- Hf2Zr4S3 [P-1, #2]: N12 V/N 19 A^3/atom
- NiPdZn10 [Imm2, #44]: DFT (PBEsol) V/N 13 A^3/atom
- BaCa3Pd [P6_3/mmc, #194]: DFT (r2SCAN) V/N 40 A^3/atom
- U2SbN2 [I4/mmm, #139]: DFT (PBEsol) V/N 18 A^3/atom; vs experiment: volume = 18.67 Å³/atom (diffraction)
- InGe [P4/mmm]: AM05 (remark: doubtful: it relaxed to a cell whose proportions differ from the given one's by over 8%) V/N 22 A^3/atom
- MoIr [P4/mmm, #123]: DFT (PBEsol) V/N 15 A^3/atom; vs experiment: MoIr (Pmma): volume = 14.64 Å³/atom (diffraction)
- RbNaMgO2 [C2/c, #15]: SevenNet-l3i5 (machine-learned potential) V/N 17 A^3/atom
- PtCoCu2Al4 [I4/mmm]: DFT (PBEsol) V/N 13 A^3/atom